Relaxed structures from a DFT study of interstitial C in Sc2O3 (Ia-3)

They can include metastable forms and reference structures, such as a clean host or a free molecule. Learned potentials proposed many of the starting structures, and made any amorphous part.

A periodic cell (CO48Sc32, charge -2), relaxed in r2SCAN with forces of up to 0.33 eV/Å left:
81
Lattice="0 0 -9.8336 0 9.8336 0 9.8336 0 0" pbc="T T T"
Sc 7.349 2.078 -9.83
Sc 2.414 2.819 -9.825
Sc 9.808 4.928 -9.786
Sc 7.354 7.015 -9.831
O 3.529 1.28 -8.925
O 6.285 3.613 -8.903
O 1.382 6.206 -8.875
O 8.422 8.525 -8.907
O 8.873 1.39 -8.553
O 5.827 6.28 -8.559
O 3.979 8.407 -8.57
O 6.191 0.911 -8.461
O 0.903 3.524 -8.512
O 1.285 8.859 -8.462
O 3.612 3.966 -8.445
O 8.516 5.873 -8.403
Sc 4.918 2.438 -7.745
Sc 9.823 7.383 -7.712
Sc 2.099 4.919 -7.371
Sc 7.015 4.895 -7.374
Sc 2.821 9.814 -7.409
Sc 7.72 9.816 -7.378
Sc 9.829 2.426 -7.005
Sc 4.911 7.358 -7.036
O 1.303 0.914 -6.447
O 4.035 1.336 -6.262
O 8.547 3.976 -6.29
O 3.641 5.843 -6.323
O 6.196 8.868 -6.335
O 5.88 3.502 -6.214
O 0.938 6.312 -6.195
O 8.864 8.413 -6.229
O 8.373 1.273 -5.923
O 1.401 3.647 -5.892
O 6.338 6.204 -5.886
O 3.518 8.518 -5.874
Sc 2.464 2.108 -4.999
Sc 0.044 0.038 -4.883
Sc 7.418 2.79 -4.899
Sc 0.013 4.885 -4.891
Sc 4.958 4.916 -4.916
Sc 2.456 7.005 -4.908
Sc 7.397 7.727 -4.93
Sc 4.919 9.808 -4.937
O 3.669 3.627 -4.077
O 6.33 1.269 -3.988
O 8.446 6.209 -3.987
O 1.406 8.484 -3.963
C 0.85 1.453 -3.711
O 3.682 0.875 -3.564
O 8.856 3.593 -3.581
O 3.968 6.277 -3.631
O 5.846 8.408 -3.64
O 6.231 3.973 -3.518
O 1.286 5.818 -3.524
O 8.528 8.858 -3.517
O 1.611 2.511 -3.163
Sc 4.912 2.432 -2.859
Sc 0.008 7.381 -2.819
Sc 2.086 0.071 -2.491
Sc 2.767 4.783 -2.521
Sc 7.721 4.934 -2.454
Sc 7.024 9.814 -2.468
Sc 4.882 7.353 -2.118
Sc 9.778 2.499 -2.018
O 8.483 0.912 -1.352
O 6.178 5.848 -1.394
O 3.623 8.865 -1.397
O 5.827 1.372 -1.306
O 3.966 3.483 -1.315
O 8.871 6.323 -1.276
O 0.924 8.438 -1.294
O 1.289 4.11 -1.233
O 3.493 6.166 -0.966
O 8.382 3.652 -0.889
O 6.3 8.524 -0.948
O 1.335 1.291 -0.831
Sc 4.884 4.899 -0.028
Sc 2.438 7.706 -0.034
Sc 4.897 9.816 -0.03
Sc 9.815 9.821 -0.005

A periodic cell (CO48Sc32, charge -1, atomic moments summing to 0.7 μB), relaxed in r2SCAN with forces of up to 0.30 eV/Å left:
81
Lattice="0 0 -9.8336 0 9.8336 0 9.8336 0 0" pbc="T T T"
Sc 7.344 2.077 -9.825
Sc 2.43 2.818 -9.823
Sc 9.813 4.937 -9.79
Sc 7.356 7.018 -9.828
O 3.527 1.276 -8.92
O 6.288 3.613 -8.898
O 1.385 6.207 -8.872
O 8.432 8.534 -8.901
O 5.833 6.283 -8.555
O 3.982 8.408 -8.568
O 6.198 0.911 -8.454
O 8.883 1.384 -8.548
O 0.907 3.522 -8.529
O 1.291 8.865 -8.459
O 3.615 3.965 -8.443
O 8.521 5.875 -8.406
Sc 4.921 2.443 -7.744
Sc 9.829 7.373 -7.715
Sc 2.1 4.914 -7.372
Sc 7.02 4.898 -7.37
Sc 2.826 9.809 -7.409
Sc 7.724 9.819 -7.375
Sc 0.002 2.437 -7.027
Sc 4.916 7.358 -7.032
O 1.31 0.92 -6.428
O 4.052 1.33 -6.257
O 8.547 3.967 -6.292
O 3.634 5.848 -6.318
O 6.204 8.873 -6.321
O 5.868 3.509 -6.215
O 0.93 6.298 -6.19
O 8.881 8.421 -6.223
O 8.423 1.27 -5.884
O 1.404 3.626 -5.91
O 6.333 6.203 -5.881
O 3.517 8.518 -5.865
Sc 2.518 2.104 -5.026
Sc 7.39 2.793 -4.903
Sc 0.02 4.858 -4.882
Sc 4.948 4.915 -4.917
Sc 2.457 7.001 -4.916
Sc 7.388 7.715 -4.924
Sc 0.022 9.823 -4.932
Sc 4.919 9.803 -4.92
O 3.655 3.629 -4.059
O 6.317 1.267 -3.984
O 8.447 6.193 -3.985
O 1.397 8.517 -3.966
C 0.861 1.485 -3.697
O 8.822 3.546 -3.585
O 3.964 6.289 -3.629
O 5.852 8.408 -3.633
O 3.637 0.907 -3.548
O 6.216 3.976 -3.519
O 1.286 5.828 -3.521
O 8.536 8.858 -3.527
O 1.422 2.653 -3.354
Sc 4.914 2.442 -2.847
Sc 9.826 7.359 -2.815
Sc 2.781 4.822 -2.499
Sc 7.712 4.923 -2.458
Sc 2.107 9.803 -2.46
Sc 7.03 9.816 -2.463
Sc 4.897 7.346 -2.115
Sc 9.768 2.516 -1.974
O 6.182 5.845 -1.392
O 3.62 8.869 -1.402
O 8.494 0.907 -1.341
O 5.833 1.374 -1.3
O 3.959 3.486 -1.312
O 8.87 6.323 -1.279
O 0.932 8.426 -1.291
O 1.29 4.093 -1.246
O 3.501 6.17 -0.96
O 1.371 1.292 -0.912
O 8.38 3.653 -0.883
O 6.298 8.526 -0.945
Sc 4.894 4.899 -0.017
Sc 2.447 7.695 -0.013
Sc 4.908 9.821 -0.021
Sc 9.824 9.82 -0.001

A periodic cell (CO48Sc32), relaxed in r2SCAN with forces of up to 0.21 eV/Å left:
81
Lattice="0 0 -9.8336 0 9.8336 0 9.8336 0 0" pbc="T T T"
Sc 7.337 2.078 -9.82
Sc 2.441 2.816 -9.826
Sc 9.816 4.938 -9.791
Sc 7.357 7.017 -9.826
Sc 2.455 7.68 -9.823
Sc 9.824 9.814 -9.832
O 3.527 1.272 -8.928
O 6.289 3.611 -8.893
O 1.386 6.2 -8.87
O 8.431 8.54 -8.896
O 5.836 6.283 -8.552
O 3.989 8.405 -8.566
O 8.882 1.379 -8.538
O 0.914 3.517 -8.535
O 1.29 8.863 -8.458
O 6.201 0.908 -8.446
O 3.613 3.963 -8.443
O 8.525 5.871 -8.41
Sc 4.923 2.449 -7.748
Sc 9.83 7.363 -7.728
Sc 2.104 4.913 -7.37
Sc 7.019 4.899 -7.37
Sc 2.829 9.802 -7.419
Sc 7.724 9.822 -7.378
Sc 0.004 2.444 -7.031
Sc 4.919 7.355 -7.029
O 1.315 0.922 -6.434
O 4.056 1.329 -6.264
O 8.541 3.964 -6.293
O 3.628 5.85 -6.311
O 6.209 8.878 -6.312
O 5.863 3.506 -6.211
O 0.928 6.307 -6.191
O 8.883 8.41 -6.224
O 1.398 3.629 -5.899
O 6.326 6.199 -5.875
O 3.517 8.52 -5.866
O 8.474 1.265 -5.829
Sc 2.547 2.11 -5.07
Sc 0.013 9.745 -4.994
Sc 7.381 2.795 -4.898
Sc 4.941 4.912 -4.915
Sc 9.831 4.896 -4.907
Sc 2.466 7.007 -4.918
Sc 7.365 7.707 -4.914
Sc 4.914 9.798 -4.919
O 6.296 1.269 -3.984
O 3.635 3.629 -4.045
O 8.441 6.192 -3.98
O 1.405 8.567 -3.955
C 0.814 1.552 -3.732
O 3.585 0.921 -3.556
O 8.837 3.533 -3.583
O 3.967 6.295 -3.626
O 5.85 8.413 -3.629
O 6.215 3.971 -3.518
O 1.283 5.845 -3.523
O 8.543 8.862 -3.543
O 1.368 2.646 -3.415
Sc 4.908 2.45 -2.837
Sc 9.822 7.36 -2.804
Sc 2.792 4.858 -2.482
Sc 7.708 4.923 -2.456
Sc 7.032 9.822 -2.466
Sc 2.167 9.754 -2.4
Sc 4.917 7.334 -2.113
Sc 9.742 2.531 -1.946
O 6.187 5.842 -1.39
O 3.625 8.861 -1.397
O 8.497 0.909 -1.334
O 5.831 1.371 -1.297
O 3.955 3.495 -1.31
O 1.286 4.074 -1.264
O 8.873 6.324 -1.28
O 0.947 8.412 -1.278
O 1.384 1.282 -0.977
O 3.512 6.174 -0.955
O 8.374 3.657 -0.875
O 6.303 8.527 -0.948
Sc 4.902 4.896 -0.01
Sc 4.926 9.819 -0.006

A periodic cell (CO96Sc64, charge -2), relaxed in r2SCAN with forces of up to 0.17 eV/Å left:
161
Lattice="-9.8336 -9.8336 0 -9.8336 0 -9.8336 0 -9.8336 -9.8336" pbc="T T T"
O -11.216 -11.108 -18.751
O -13.828 -13.347 -18.38
O -16.047 -15.692 -18.272
Sc -12.644 -14.74 -17.206
Sc -11.941 -9.828 -17.213
Sc -14.747 -12.273 -16.858
Sc -9.827 -7.389 -16.855
O -8.529 -8.902 -16.286
O -16.026 -13.792 -16.159
O -15.624 -18.323 -16.09
O -10.798 -11.234 -16.06
O -13.472 -10.752 -16.144
O -13.786 -16.141 -16.049
O -11.287 -8.538 -15.762
O -18.262 -16.006 -15.749
O -13.326 -13.436 -15.714
Sc -14.705 -14.726 -14.751
Sc -17.201 -12.653 -14.751
Sc -12.268 -11.922 -14.758
Sc -7.363 -7.71 -14.827
Sc -12.277 -16.851 -14.749
Sc -9.826 -14.742 -14.743
Sc -14.744 -9.834 -14.744
Sc -9.787 -9.77 -14.719
Sc -9.817 -4.953 -14.721
O -15.977 -16.025 -13.913
O -13.327 -18.386 -13.829
O -11.22 -13.463 -13.816
O -8.423 -11.163 -13.786
O -13.357 -8.546 -13.798
O -10.742 -16.146 -13.461
O -15.702 -13.373 -13.466
O -13.827 -11.235 -13.467
C -8.981 -8.355 -13.537
O -13.404 -15.686 -13.361
O -18.38 -13.819 -13.361
O -6.14 -8.943 -13.391
O -10.842 -6.224 -13.41
O -8.543 -13.83 -13.345
O -11.139 -10.798 -13.344
O -8.222 -7.272 -13.004
Sc -14.748 -17.223 -12.69
Sc -9.822 -12.267 -12.643
Sc -16.908 -14.888 -12.355
Sc -11.918 -14.747 -12.294
Sc -12.634 -9.842 -12.288
Sc -7.748 -9.75 -12.321
Sc -2.806 -9.831 -12.299
Sc -11.964 -4.885 -12.277
Sc -14.765 -12.323 -11.952
Sc -9.826 -17.212 -11.94
Sc -4.934 -12.27 -11.934
Sc -9.885 -7.316 -11.848
O -11.113 -18.73 -11.242
O -8.541 -15.693 -11.228
O -13.458 -13.828 -11.232
O -16.04 -10.792 -11.239
O -6.2 -10.768 -11.21
O -11.183 -8.905 -11.161
O -10.77 -13.351 -11.114
O -18.724 -11.234 -11.131
O -8.907 -11.209 -11.11
O -13.839 -8.448 -11.117
O -3.966 -8.44 -11.136
O -5.864 -6.349 -11.145
O -10.793 -3.494 -11.107
O -8.544 -5.706 -11.049
O -11.22 -16.041 -10.775
O -16.152 -13.499 -10.799
O -6.331 -13.454 -10.767
O -13.36 -11.141 -10.775
O -3.524 -11.108 -10.771
O -8.499 -8.525 -10.654
O -11.287 -6.161 -10.713
Sc -4.935 -4.935 -9.86
Sc -7.377 -16.858 -9.831
Sc -9.831 -14.75 -9.834
Sc -4.928 -14.738 -9.828
Sc -12.3 -12.656 -9.829
Sc -17.209 -11.979 -9.85
Sc -7.389 -11.914 -9.844
Sc -14.752 -9.852 -9.845
Sc -19.657 -9.834 -9.833
Sc -9.852 -9.831 -9.831
Sc -4.929 -9.817 -9.845
Sc -12.315 -7.732 -9.816
Sc -2.456 -7.733 -9.844
Sc -7.409 -7.003 -9.82
Sc -9.858 -4.889 -9.776
Sc -12.303 -2.787 -9.823
O -8.451 -13.451 -8.905
O -11.248 -11.138 -8.873
O -16.135 -8.549 -8.925
O -6.307 -8.537 -8.883
O -13.377 -6.195 -8.891
O -3.524 -6.217 -8.899
O -8.438 -3.622 -8.854
O -8.901 -16.139 -8.564
O -15.68 -11.259 -8.567
O -0.933 -8.431 -8.575
O -13.819 -13.383 -8.549
O -5.859 -11.214 -8.541
O -3.631 -8.894 -8.453
O -10.791 -8.435 -8.516
O -8.915 -6.301 -8.488
O -8.532 -0.956 -8.474
O -11.125 -13.827 -8.436
O -8.553 -10.777 -8.421
O -13.467 -8.908 -8.441
O -6.205 -5.85 -8.436
O -11.143 -3.929 -8.4
Sc -9.837 -12.298 -7.721
Sc -14.746 -7.379 -7.732
Sc -4.913 -7.379 -7.726
Sc -9.831 -2.43 -7.707
Sc -7.727 -14.735 -7.384
Sc -16.841 -9.845 -7.4
Sc -11.941 -9.838 -7.369
Sc -7.024 -9.829 -7.376
Sc -7.727 -4.917 -7.356
Sc -2.809 -4.937 -7.368
Sc -9.834 -7.379 -7.004
Sc -4.918 -2.479 -7.029
O -13.451 -10.804 -6.327
O -8.54 -8.898 -6.302
O -11.114 -5.85 -6.309
O -1.285 -5.849 -6.286
O -6.198 -3.994 -6.3
O -8.895 -13.349 -6.201
O -10.763 -11.226 -6.198
O -5.854 -8.434 -6.199
O -3.971 -6.323 -6.196
O -8.89 -3.519 -6.19
O -3.518 -3.642 -5.854
O -6.306 -1.309 -5.87
O -6.314 -11.114 -5.848
O -11.22 -8.552 -5.841
O -8.434 -6.208 -5.83
Sc -12.284 -11.947 -4.917
Sc -14.746 -9.845 -4.932
Sc -9.829 -9.841 -4.912
Sc -7.373 -7.732 -4.909
Sc -2.422 -7.037 -4.89
Sc -4.911 -4.929 -4.91
Sc -7.376 -2.805 -4.899
O -8.435 -11.13 -3.979
O -6.314 -6.211 -3.973
O -1.388 -3.609 -3.976
O -8.892 -8.45 -3.626
O -5.849 -3.527 -3.62
O -3.962 -1.408 -3.629
O -11.112 -10.77 -3.52
O -6.207 -8.898 -3.518
O -3.652 -5.851 -3.504
Sc -9.83 -12.303 -2.809
Sc -4.916 -7.377 -2.803
Sc -7.724 -9.846 -2.458
Sc -7.021 -4.915 -2.455
O -3.656 -3.954 -1.381
O -5.854 -6.303 -1.284
O -8.429 -8.548 -0.947

A periodic cell (CO96Sc64, charge -1, atomic moments summing to 0.7 μB), relaxed in r2SCAN with forces of up to 0.22 eV/Å left:
161
Lattice="-9.8336 -9.8336 0 -9.8336 0 -9.8336 0 -9.8336 -9.8336" pbc="T T T"
O -11.223 -11.11 -18.744
O -13.826 -13.352 -18.38
O -16.043 -15.693 -18.278
Sc -12.643 -14.742 -17.209
Sc -11.941 -9.829 -17.218
Sc -14.746 -12.277 -16.86
Sc -9.825 -7.379 -16.885
O -8.523 -8.894 -16.269
O -16.025 -13.796 -16.16
O -15.613 -18.324 -16.089
O -10.78 -11.224 -16.054
O -13.465 -10.754 -16.145
O -13.789 -16.141 -16.05
O -18.257 -16.026 -15.77
O -13.328 -13.437 -15.713
O -11.237 -8.543 -15.725
Sc -7.305 -7.704 -14.859
Sc -12.28 -16.857 -14.751
Sc -14.706 -14.724 -14.757
Sc -17.205 -12.66 -14.754
Sc -12.281 -11.926 -14.757
Sc -9.806 -9.822 -14.775
Sc -9.831 -14.741 -14.745
Sc -14.749 -9.837 -14.745
Sc -9.807 -4.976 -14.714
O -15.987 -16.021 -13.894
O -13.338 -18.389 -13.82
O -11.225 -13.459 -13.815
O -8.434 -11.124 -13.796
O -13.36 -8.547 -13.806
O -10.747 -16.144 -13.464
O -15.696 -13.369 -13.465
O -13.819 -11.235 -13.466
C -8.967 -8.319 -13.528
O -13.411 -15.687 -13.363
O -18.376 -13.83 -13.355
O -11.129 -10.784 -13.363
O -6.186 -8.909 -13.378
O -10.866 -6.274 -13.412
O -8.544 -13.807 -13.348
O -8.402 -7.144 -13.19
Sc -14.737 -17.212 -12.679
Sc -9.837 -12.277 -12.643
Sc -16.883 -14.844 -12.333
Sc -11.924 -14.749 -12.295
Sc -12.633 -9.836 -12.289
Sc -7.72 -9.833 -12.287
Sc -2.806 -9.841 -12.295
Sc -11.97 -4.893 -12.281
Sc -9.827 -17.213 -11.944
Sc -14.757 -12.318 -11.949
Sc -4.925 -12.285 -11.936
Sc -9.894 -7.295 -11.803
O -11.117 -18.731 -11.241
O -8.541 -15.692 -11.238
O -13.458 -13.828 -11.229
O -16.036 -10.789 -11.239
O -6.205 -10.765 -11.219
O -11.168 -8.908 -11.16
O -10.77 -13.349 -11.121
O -18.725 -11.237 -11.131
O -8.897 -11.22 -11.113
O -13.83 -8.443 -11.122
O -3.972 -8.444 -11.132
O -5.869 -6.346 -11.142
O -8.54 -5.726 -11.059
O -10.793 -3.501 -11.107
O -11.222 -16.04 -10.778
O -16.15 -13.494 -10.797
O -6.324 -13.454 -10.767
O -13.355 -11.137 -10.78
O -3.53 -11.115 -10.769
O -8.459 -8.524 -10.733
O -11.285 -6.16 -10.707
Sc -17.205 -11.971 -9.851
Sc -4.929 -4.93 -9.852
Sc -7.374 -16.862 -9.839
Sc -9.832 -14.749 -9.842
Sc -4.925 -14.742 -9.828
Sc -12.296 -12.651 -9.831
Sc -7.381 -11.93 -9.827
Sc -14.744 -9.851 -9.849
Sc -19.661 -9.837 -9.841
Sc -9.842 -9.832 -9.823
Sc -4.918 -9.821 -9.832
Sc -12.314 -7.737 -9.812
Sc -2.459 -7.728 -9.846
Sc -7.398 -7 -9.81
Sc -9.856 -4.883 -9.775
Sc -12.306 -2.793 -9.822
O -8.448 -13.453 -8.906
O -11.233 -11.133 -8.882
O -16.13 -8.552 -8.926
O -6.312 -8.539 -8.885
O -13.373 -6.2 -8.89
O -3.525 -6.212 -8.9
O -8.439 -3.62 -8.861
O -8.899 -16.137 -8.577
O -13.815 -13.378 -8.55
O -15.677 -11.254 -8.567
O -0.942 -8.436 -8.57
O -5.856 -11.219 -8.544
O -10.776 -8.44 -8.521
O -8.913 -6.303 -8.493
O -8.531 -0.951 -8.471
O -11.124 -13.825 -8.441
O -8.548 -10.777 -8.424
O -13.46 -8.909 -8.442
O -3.63 -8.894 -8.446
O -6.205 -5.851 -8.434
O -11.138 -3.932 -8.403
Sc -9.837 -12.305 -7.719
Sc -14.741 -7.376 -7.739
Sc -4.915 -7.376 -7.724
Sc -9.828 -2.435 -7.717
Sc -7.721 -14.734 -7.393
Sc -16.834 -9.849 -7.409
Sc -11.94 -9.844 -7.368
Sc -7.021 -9.833 -7.37
Sc -7.727 -4.916 -7.358
Sc -2.806 -4.932 -7.37
Sc -9.834 -7.378 -7.002
Sc -4.913 -2.477 -7.03
O -13.453 -10.799 -6.316
O -8.541 -8.899 -6.303
O -11.117 -5.85 -6.308
O -1.282 -5.857 -6.292
O -6.204 -3.984 -6.3
O -8.9 -13.369 -6.199
O -10.765 -11.233 -6.2
O -5.854 -8.437 -6.199
O -3.976 -6.317 -6.201
O -8.892 -3.515 -6.192
O -3.521 -3.642 -5.854
O -6.306 -1.304 -5.865
O -6.312 -11.122 -5.85
O -11.223 -8.555 -5.845
O -8.437 -6.203 -5.833
Sc -12.282 -11.957 -4.917
Sc -9.831 -9.844 -4.913
Sc -7.376 -7.73 -4.911
Sc -2.448 -7.032 -4.899
Sc -4.918 -4.926 -4.912
Sc -7.372 -2.806 -4.91
Sc -4.907 -0.015 -4.923
O -8.438 -11.136 -3.982
O -6.322 -6.207 -3.974
O -1.384 -3.632 -3.978
O -8.895 -8.453 -3.628
O -5.854 -3.522 -3.624
O -3.969 -1.409 -3.628
O -11.116 -10.782 -3.521
O -6.209 -8.898 -3.52
O -3.66 -5.848 -3.512
Sc -9.831 -12.311 -2.81
Sc -4.921 -7.374 -2.806
Sc -7.725 -9.849 -2.462
Sc -7.023 -4.911 -2.458
O -3.652 -3.96 -1.385
O -5.855 -6.302 -1.287
O -8.433 -8.551 -0.948

A periodic cell (CO48Sc32, charge -1, net moment 1 μB), relaxed in HSE06 with forces of up to 0.27 eV/Å left:
81
Lattice="0 0 -9.8336 0 9.8336 0 9.8336 0 0" pbc="T T T"
Sc 7.347 2.081 -9.825
Sc 2.433 2.818 -9.825
Sc 9.817 4.936 -9.79
Sc 7.356 7.018 -9.83
O 3.534 1.279 -8.914
O 6.282 3.609 -8.894
O 1.378 6.212 -8.869
O 8.437 8.53 -8.896
O 5.837 6.28 -8.551
O 3.98 8.416 -8.564
O 6.2 0.916 -8.46
O 8.88 1.378 -8.548
O 0.913 3.526 -8.529
O 1.292 8.861 -8.463
O 3.613 3.962 -8.448
O 8.521 5.874 -8.415
Sc 4.921 2.443 -7.741
Sc 9.829 7.37 -7.712
Sc 2.099 4.916 -7.374
Sc 7.021 4.898 -7.371
Sc 2.822 9.809 -7.409
Sc 7.723 9.822 -7.377
Sc 0 2.44 -7.032
Sc 4.915 7.358 -7.031
O 1.312 0.929 -6.43
O 4.036 1.332 -6.254
O 8.544 3.963 -6.288
O 3.632 5.85 -6.316
O 6.207 8.872 -6.316
O 5.871 3.514 -6.218
O 0.934 6.292 -6.189
O 8.881 8.43 -6.223
O 8.43 1.272 -5.887
O 1.401 3.625 -5.921
O 6.326 6.204 -5.882
O 3.522 8.518 -5.868
Sc 2.506 2.108 -5.005
Sc 7.39 2.793 -4.903
Sc 0.021 4.851 -4.881
Sc 4.947 4.915 -4.918
Sc 2.459 6.999 -4.917
Sc 7.388 7.712 -4.924
Sc 0.025 9.827 -4.934
Sc 4.918 9.805 -4.923
O 3.666 3.63 -4.059
O 6.311 1.268 -3.981
O 8.453 6.193 -3.981
O 1.391 8.512 -3.966
C 0.858 1.479 -3.694
O 8.812 3.554 -3.585
O 3.962 6.284 -3.627
O 5.856 8.415 -3.632
O 3.642 0.905 -3.549
O 6.217 3.974 -3.526
O 1.287 5.831 -3.528
O 8.533 8.854 -3.535
O 1.423 2.641 -3.352
Sc 4.913 2.443 -2.844
Sc 9.825 7.359 -2.815
Sc 2.776 4.818 -2.498
Sc 7.709 4.921 -2.458
Sc 2.105 9.807 -2.462
Sc 7.034 9.818 -2.463
Sc 4.897 7.345 -2.115
Sc 9.777 2.512 -1.989
O 6.183 5.849 -1.387
O 3.617 8.866 -1.397
O 8.492 0.912 -1.333
O 5.839 1.369 -1.301
O 3.957 3.495 -1.314
O 8.867 6.317 -1.281
O 0.936 8.429 -1.294
O 1.29 4.09 -1.235
O 3.509 6.173 -0.96
O 1.366 1.29 -0.906
O 8.396 3.648 -0.889
O 6.293 8.525 -0.948
Sc 4.896 4.899 -0.016
Sc 2.448 7.696 -0.013
Sc 4.906 9.822 -0.023
Sc 9.823 9.818 -0.001

A periodic cell (CO48Sc32, charge -2), relaxed in HSE06 with forces of up to 0.10 eV/Å left:
81
Lattice="0 0 -9.8336 0 9.8336 0 9.8336 0 0" pbc="T T T"
Sc 7.351 2.08 -9.832
Sc 2.413 2.816 -9.824
Sc 9.81 4.928 -9.79
Sc 7.353 7.015 -9.832
O 3.536 1.282 -8.918
O 6.279 3.611 -8.9
O 1.374 6.21 -8.871
O 8.428 8.524 -8.902
O 8.872 1.385 -8.551
O 5.832 6.277 -8.555
O 3.976 8.417 -8.564
O 6.195 0.919 -8.465
O 0.907 3.531 -8.511
O 3.609 3.964 -8.451
O 1.289 8.858 -8.465
O 8.515 5.872 -8.413
Sc 4.916 2.439 -7.741
Sc 9.825 7.382 -7.713
Sc 2.097 4.918 -7.372
Sc 7.015 4.896 -7.374
Sc 2.818 9.818 -7.406
Sc 7.723 9.82 -7.377
Sc 9.831 2.428 -7.012
Sc 4.911 7.359 -7.034
O 1.306 0.926 -6.446
O 4.028 1.335 -6.259
O 8.544 3.972 -6.289
O 3.638 5.847 -6.321
O 6.201 8.868 -6.329
O 5.88 3.511 -6.219
O 0.94 6.304 -6.198
O 8.866 8.422 -6.232
O 8.382 1.28 -5.927
O 1.395 3.646 -5.899
O 6.33 6.205 -5.887
O 3.524 8.516 -5.874
Sc 2.457 2.11 -4.982
Sc 0.045 0.044 -4.882
Sc 7.415 2.793 -4.901
Sc 0.01 4.882 -4.893
Sc 4.956 4.914 -4.917
Sc 2.457 7.003 -4.909
Sc 7.398 7.727 -4.93
Sc 4.919 9.812 -4.934
O 3.68 3.627 -4.074
O 6.329 1.272 -3.984
O 8.449 6.212 -3.985
O 1.402 8.473 -3.962
C 0.852 1.44 -3.706
O 3.688 0.876 -3.563
O 8.845 3.602 -3.587
O 3.964 6.273 -3.63
O 5.85 8.413 -3.639
O 6.232 3.972 -3.525
O 1.287 5.815 -3.532
O 8.523 8.852 -3.519
O 1.611 2.502 -3.166
Sc 4.914 2.433 -2.859
Sc 0.006 7.377 -2.82
Sc 2.083 0.057 -2.496
Sc 2.762 4.781 -2.518
Sc 7.72 4.932 -2.458
Sc 7.025 9.813 -2.467
Sc 4.881 7.351 -2.118
Sc 9.786 2.494 -2.033
O 6.18 5.85 -1.389
O 3.625 8.86 -1.387
O 8.48 0.913 -1.344
O 5.832 1.369 -1.307
O 3.959 3.489 -1.318
O 8.866 6.319 -1.279
O 0.925 8.438 -1.296
O 1.291 4.106 -1.224
O 3.501 6.17 -0.963
O 8.392 3.647 -0.898
O 6.292 8.522 -0.948
O 1.33 1.29 -0.833
Sc 4.884 4.898 -0.027
Sc 2.439 7.707 -0.032
Sc 4.898 9.819 -0.03
Sc 9.817 9.821 -0.005

A periodic cell (CO48Sc32, charge -1, net moment 1 μB), relaxed in DD-RSH-CAM:
81
Lattice="0 0 -9.8336 0 9.8336 0 9.8336 0 0" pbc="T T T"
Sc 7.35 2.081 -9.826
Sc 2.433 2.815 -9.821
Sc 9.819 4.934 -9.796
Sc 7.358 7.017 -9.83
O 3.543 1.281 -8.911
O 6.278 3.607 -8.893
O 1.372 6.211 -8.868
O 8.443 8.527 -8.895
O 3.976 8.425 -8.557
O 6.205 0.922 -8.463
O 8.877 1.372 -8.544
O 0.916 3.534 -8.526
O 3.612 3.961 -8.454
O 5.842 6.276 -8.547
O 1.295 8.861 -8.467
O 8.52 5.872 -8.423
Sc 4.921 2.444 -7.739
Sc 9.829 7.369 -7.717
Sc 2.1 4.912 -7.373
Sc 7.021 4.898 -7.37
Sc 2.82 9.817 -7.405
Sc 7.722 9.821 -7.379
Sc 0.004 2.438 -7.038
Sc 4.914 7.359 -7.031
O 1.309 0.932 -6.424
O 4.033 1.332 -6.253
O 8.544 3.958 -6.285
O 3.629 5.854 -6.31
O 6.208 8.871 -6.31
O 5.874 3.521 -6.22
O 0.938 6.289 -6.197
O 8.874 8.427 -6.23
O 8.435 1.273 -5.891
O 1.393 3.626 -5.921
O 6.317 6.205 -5.882
O 3.529 8.517 -5.869
Sc 2.508 2.116 -5.004
Sc 7.391 2.794 -4.903
Sc 0.017 4.859 -4.885
Sc 4.943 4.91 -4.916
Sc 2.459 7.001 -4.918
Sc 7.383 7.712 -4.922
Sc 0.017 9.812 -4.947
Sc 4.917 9.809 -4.921
O 6.308 1.274 -3.979
O 3.665 3.627 -4.048
O 8.455 6.199 -3.979
O 1.383 8.508 -3.966
C 0.854 1.469 -3.694
O 8.812 3.563 -3.587
O 3.96 6.282 -3.626
O 5.854 8.422 -3.629
O 3.639 0.909 -3.549
O 6.22 3.972 -3.53
O 1.29 5.831 -3.534
O 8.528 8.85 -3.541
O 1.419 2.627 -3.354
Sc 4.917 2.443 -2.842
Sc 9.824 7.358 -2.817
Sc 2.777 4.825 -2.493
Sc 7.709 4.921 -2.46
Sc 2.112 9.797 -2.458
Sc 7.031 9.818 -2.464
Sc 4.897 7.345 -2.115
Sc 9.778 2.515 -1.99
O 6.187 5.852 -1.38
O 3.616 8.863 -1.386
O 8.489 0.914 -1.329
O 5.841 1.364 -1.303
O 3.953 3.501 -1.316
O 8.866 6.312 -1.285
O 0.939 8.431 -1.296
O 1.297 4.082 -1.235
O 3.517 6.181 -0.955
O 1.364 1.29 -0.909
O 8.4 3.646 -0.893
O 6.289 8.521 -0.949
Sc 4.896 4.9 -0.015
Sc 2.447 7.697 -0.009
Sc 4.91 9.821 -0.019
Sc 9.824 9.822 -0.001
